First-principles data

compound  space group  system  functional  remark  result  measured
Pb2V2O7  Fd-3m, no. 227  -  PBE  -  Poisson's ratio (Voigt–Reuss–Hill average) 0.294; longitudinal acoustic velocity (polycrystalline average) 5.763 km/s; v_t (polycrystal) 3.111 km/s; Debye characteristic temperature from elastic data 444.2 K  -
rock-salt NbC  Fm-3m, no. 225  -  PBEsol  -  Poisson's ratio (Voigt–Reuss–Hill average) 0.228; longitudinal acoustic velocity (polycrystalline average) 8.753 km/s; v_t (polycrystal) 5.195 km/s; Debye characteristic temperature from elastic data 770.1 K  Poisson's ratio 0.22 (298 K), Debye temperature 761 K (NaCl type, calorimetric)
W  -  -  PBEsol  -  Poisson's ratio (Voigt–Reuss–Hill average) 0.296; longitudinal acoustic velocity (polycrystalline average) 5.217 km/s; v_t (polycrystal) 2.808 km/s; Debye characteristic temperature from elastic data 372.4 K  Poisson's ratio 0.284 (bcc, 293 K), longitudinal speed of sound 5174 m/s (bcc, 298 K), transverse speed of sound 2.89 km/s (ultrasonic), Debye temperature 383 K (calorimetric, low-temperature limit)
ScAl2  Fd-3m, no. 227  lattice parameters set to YAl2 values  LDA  -  Poisson's ratio (Voigt–Reuss–Hill average) 0.145; longitudinal acoustic velocity (polycrystalline average) 6.773 km/s; v_t (polycrystal) 4.363 km/s; Debye characteristic temperature from elastic data 533.4 K  -
rock-salt InN  Fm-3m  on the lattice of HfN  PBEsol  doubtful  Poisson's ratio (Voigt–Reuss–Hill average) 0.284; longitudinal acoustic velocity (polycrystalline average) 6.956 km/s  -
Li3NbS4  P-43m, no. 215  -  PBE  -  Poisson's ratio (Voigt–Reuss–Hill average) 0.244; longitudinal acoustic velocity (polycrystalline average) 3.279 km/s; v_t (polycrystal) 1.909 km/s; Debye characteristic temperature from elastic data 205.1 K  -
zinc-blende GaSb  F-43m  -  r2SCAN+rVV10  -  Poisson's ratio (Voigt–Reuss–Hill average) 0.257; empirical-model Hv 4.744 GPa; longitudinal acoustic velocity (polycrystalline average) 4.150 km/s; v_t (polycrystal) 2.375 km/s; Debye characteristic temperature from elastic data 257.1 K  Poisson's ratio 0.3 (sphalerite), Knoop hardness 4.5 GPa, longitudinal speed of sound 4.26 km/s (298 K), transverse speed of sound 2.52 km/s, Debye temperature 269 K (cubic, 300 K)
cubic perovskite BaZrO3  -  -  BLYP  -  Poisson's ratio (Voigt–Reuss–Hill average) 0.243; longitudinal acoustic velocity (polycrystalline average) 6.618 km/s; v_t (polycrystal) 3.854 km/s; Debye characteristic temperature from elastic data 509.3 K  Poisson's ratio 0.31, Debye temperature 544 K (from elastic constants, ultrasonic pulse echo)
Na3LiCl4  P-43m  -  PBE  -  Poisson's ratio (Voigt–Reuss–Hill average) 0.397; longitudinal acoustic velocity (polycrystalline average) 3.840 km/s; v_t (polycrystal) 1.590 km/s; Debye characteristic temperature from elastic data 176.8 K  -
elpasolite Cs2NaBiF6  Fm-3m  -  PBE  -  Poisson's ratio (Voigt–Reuss–Hill average) 0.278; longitudinal acoustic velocity (polycrystalline average) 3.190 km/s; v_t (polycrystal) 1.769 km/s; Debye characteristic temperature from elastic data 214.8 K  -
LuNiBi  F-43m  on the lattice of LuNiSb  PBEsol  -  Poisson's ratio (Voigt–Reuss–Hill average) 0.267; longitudinal acoustic velocity (polycrystalline average) 4.199 km/s; v_t (polycrystal) 2.367 km/s; Debye characteristic temperature from elastic data 290.6 K  -
LaIn3  Pm-3m  -  PBEsol  -  Poisson's ratio (Voigt–Reuss–Hill average) 0.263; longitudinal acoustic velocity (polycrystalline average) 3.648 km/s; v_t (polycrystal) 2.069 km/s; Debye characteristic temperature from elastic data 231.0 K  Debye temperature 170 K (AuCu3 type, calorimetric, specific heat)
Cs3Bi  Fm-3m, no. 225  -  PBEsol  -  Poisson's ratio (Voigt–Reuss–Hill average) 0.291  -
CdS2  Pa-3, no. 205  lattice parameters set to ZnS2 values  PBEsol  -  Poisson's ratio (Voigt–Reuss–Hill average) 0.407; longitudinal acoustic velocity (polycrystalline average) 6.074 km/s; v_t (polycrystal) 2.402 km/s; Debye characteristic temperature from elastic data 315.7 K  -
rock-salt YSb  Fm-3m, no. 225  lattice parameters set to YBi values  PBE  -  Poisson's ratio (Voigt–Reuss–Hill average) 0.230; longitudinal acoustic velocity (polycrystalline average) 4.046 km/s; v_t (polycrystal) 2.397 km/s; Debye characteristic temperature from elastic data 249.8 K  -
cubic perovskite BaNbO3  Pm-3m, no. 221  -  LDA  -  Poisson's ratio (Voigt–Reuss–Hill average) 0.276; longitudinal acoustic velocity (polycrystalline average) 7.052 km/s; v_t (polycrystal) 3.921 km/s; Debye characteristic temperature from elastic data 548.6 K  -